Calculated properties

Ag2CaSnSe4 in I-42m / SevenNet-l3i5 (machine-learned potential) / mean atomic volume: 30.3 Å^3/atom
In3Al2P4Sb in Imm2, no. 44 / PBEsol / mean atomic volume: 24.9 Å^3/atom
MgNi2Al in P63/mmc / HSEsol / mean atomic volume: 13.5 Å^3/atom
PbBiO2Br in I4mm, no. 107 / WC / mean atomic volume: 20.0 Å^3/atom
Ba3Bi2 in P-3m1, no. 164 / PBEsol / mean atomic volume: 44.7 Å^3/atom
Mo2InGaO8 in Imm2 / HSE12 / mean atomic volume: 11.2 Å^3/atom
A15 Nb3Sb, +2.4% biaxial strain in the (110) plane / vdW-DF3-opt2 / mean atomic volume: 18.7 Å^3/atom; vs experimental value: unstrained Nb3Sb (Pm-3n): volume 18.19 Å³/atom (diffraction)
Al2In2P3Sb in Pmm2, no. 25 / PBEsol / mean atomic volume: 24.7 Å^3/atom
Ga5AlP4As2 in P3m1 / GFN1-xTB (tight binding) / mean atomic volume: 23.9 Å^3/atom
KYO2 in P6_3/mmc, no. 194 / HSE06 / mean atomic volume: 16.0 Å^3/atom
NaLiSrBr4 in Cm, no. 8, at 2 GPa / WC / mean atomic volume: 27.1 Å^3/atom
InAl3N4 in Amm2 / PET-OMAD-S (machine-learned potential) / mean atomic volume: 11.7 Å^3/atom
Mo2GeN in P6_3/mmc, no. 194 / PBEsol (remark: doubtful: it relaxed to a cell whose proportions differ from the given one's by over 8%) / mean atomic volume: 12.7 Å^3/atom
zinc blende GeC / GFN1-xTB (tight binding) / mean atomic volume: 12.4 Å^3/atom
ZrTiTa2Mo6 in Amm2, no. 38, -0.5% biaxial strain in the (001) plane / PBEsol / mean atomic volume: 16.2 Å^3/atom
In2AlP3 in P-3m1, -3% biaxial strain in the (0001) plane / CHGNet 0.3.0 (machine-learned potential) / mean atomic volume: 19.4 Å^3/atom
gamma-TeO2 in P212121, -2.4% uniaxial strain along [100] / AM05 / mean atomic volume: 15.5 Å^3/atom; vs experimental value: unstrained TeO2 (P212121): volume 15.23 Å³/atom (diffraction)
Pb2CdSnTe4 in P4mm, no. 99 / r2SCAN / mean atomic volume: 32.6 Å^3/atom
monoclinic NiTi / PBEsol (remark: doubtful: it relaxed to a cell whose proportions differ from the given one's by over 8%) / mean atomic volume: 13.3 Å^3/atom; vs experimental value: volume 13.69 Å³/atom (diffraction)
GeSe2 in P-3m1 / vdW-DF3-opt2 / mean atomic volume: 22.7 Å^3/atom
HfTiGe in Ima2 / HSE06 / mean atomic volume: 17.7 Å^3/atom
CoCu2In in P4/mmm / SCAN (remark: doubtful: the run may have ended in a false, metastable or unconverged electronic or spin state) / mean atomic volume: 13.1 Å^3/atom
Be2SnZn2S5 in Imm2, no. 44 / HSE06 / mean atomic volume: 19.2 Å^3/atom
Hf3Zn2In in P4/mmm, no. 123, +1% uniaxial strain along [001] / PBEsol / mean atomic volume: 18.5 Å^3/atom
BaCa2Ag in P4/mmm, no. 123 / PBEsol / mean atomic volume: 35.4 Å^3/atom
KIn2 in Imma, no. 74 / HISS / mean atomic volume: 32.1 Å^3/atom
MgZnHg4Se4Te2 in Cm, no. 8, at 2 GPa / HISS / mean atomic volume: 28.1 Å^3/atom
BaNiCu2 in R-3m, no. 166 / WC / mean atomic volume: 19.9 Å^3/atom
HfMo4Se10 in P-3m1, no. 164 / r2SCAN+rVV10 / mean atomic volume: 21.2 Å^3/atom
AuIrS2 in R-3m, no. 166, +1% uniaxial strain along [0001] / PET-OMAD-S+D3(BJ) (machine-learned potential) / mean atomic volume: 18.2 Å^3/atom
MgAl2O4 in R3m, no. 160 / PBEsol / mean atomic volume: 9.5 Å^3/atom; vs experimental value: MgAl2O4 (Fd-3m): volume 9.87 Å³/atom (diffraction)
TiSn in I4/mmm, no. 139 / SevenNet-l3i5 (machine-learned potential) / mean atomic volume: 21.0 Å^3/atom